Simulation summary

formula & symmetry & case & theory & remark & result & experiment \\
\hline
CaPt$_{3}$B & No. 99 & - & DFT (PBEsol) & - & average DOS within approximately ±0.2 eV of the Fermi level 0.335 states/eV per atom; Hill shear modulus 38.80 GPa; isotropic Young's modulus in the Voigt–Reuss–Hill (VRH) scheme 108.5 GPa; C$_{11}$ 249.0 GPa; C$_{12}$ 145.2 GPa; C$_{13}$ 143.8 GPa & - \\
Tl2AgIrCl6 & P-3m1 & - & PET-OMat-S (machine-learned potential) & - & formation energy from the elements -0.88 eV/atom & - \\
Li$_{4}$HgSb$_{2}$ & No. 166 & - & DFT (PBEsol) & doubtful & static dielectric constant 12.1 & - \\
CdIn$_{2}$GeN$_{4}$ & No. 121 & - & hybrid DFT (HSE06) & - & calculated electronic band gap 1.16 eV & - \\
TaNSe & No. 12 & - & hybrid DFT (HSE06) & - & minimum optical phonon frequency ω$_{min}$ at the Γ point (imaginary modes negative) 14.07 cm^-1 & - \\
RbO2Cl & Cmcm & +3.6% shear strain between [001] and [100] & PBE0 & - & calculated electronic band gap 4.98 eV & - \\
ilmenite-type magnesium metagermanate & No. 148 & biaxial ε$_{∥}$ = +1.5%, (10$\bar{1}$0) plane & hybrid DFT (HSE06) & - & volume per atom 9.9 Å^3/atom & unstrained MgGeO3 (R-3): volume 9.67 Å³/atom (diffraction) \\
Ge$_{2}$PtSe$_{5}$S & No. 8 & - & DFT (LDA) & - & hole eff. mass (directional harmonic avg.) 0.491 m0 & - \\
CdHg$_{2}$ZnS$_{3}$Se & No. 6 & - & MACE-MPA-0 (machine-learned potential) & - & polycrystalline transverse sound velocity 1.653 km s⁻¹; Debye temperature from elastic constants 187.0 K & - \\
CdMg2S2O & Cm & - & DFT (PBEsol) & doubtful & static dielectric constant 8.7 & - \\
Gd$_{3}$HfO & No. 115 & - & hybrid DFT (HSE06) & - & magnetization M 0.00 μ_B/atom & - \\
BaCaAg$_{2}$Sn$_{2}$ & No. 44 & biaxial ε$_{∥}$ = -0.75%, (100) plane & MACE-MPA-0 (machine-learned potential) & without LO-TO splitting & highest optical phonon frequency at Γ 131 cm^-1 & - \\
Ga$_{3}$AlPSb$_{3}$ & No. 25 & - & DFT (PBEsol) & - & bulk elastic modulus 58 GPa & - \\
Ga$_{2}$ZnGeO$_{6}$ & No. 146 & - & r²SCAN+D3(BJ)-ATM & - & static dielectric constant 14.2 & - \\
fluorite-type PtAl2 & Fm-3m & -1.2% uniaxial strain along [111] & hybrid DFT (HSE06) & without LO-TO splitting & highest optical phonon frequency at Γ 300 cm^-1 & - \\
ordered InP$_{0.75}$Sb$_{0.25}$ & No. 25 & - & DFT (LDA) & - & minimum optical phonon frequency ω$_{min}$ at the Γ point (imaginary modes negative) 43.31 cm^-1 & - \\